Calculated properties

[DFT-PBEsol] ScGe (Cmcm), biaxially strained by -0.8% in the (001) plane: volume per atom = 18.4 Å3/atom
[optB86b-vdW] Mg₂CoAl₃ (P6₃/mmc): volume per atom = 16.1 Å3/atom
[DFT-PBEsol] Ca₃Sn₂PbS₆ (C2/m): volume per atom = 23.5 Å3/atom
[WC] HfPdGa (P6̄m2): volume per atom = 16.7 Å3/atom [experimental value: HfPdGa (P-62c): volume 16.99 Å³/atom (293 K, diffraction)]
[DFT-PBEsol] Cs2Ba2BiSb (P-4m2): volume per atom = 51.2 Å3/atom
[SOGGA] Sn₅Te (C2/m): volume per atom = 25.9 Å3/atom
[hybrid DFT (HSE06)] Ti₆Ga₂N (P3̄m1): volume per atom = 14.7 Å3/atom
[SevenNet-0 (machine-learned potential)] Ta₃Pb (Cmmm) (remark: doubtful): volume per atom = 19.3 Å3/atom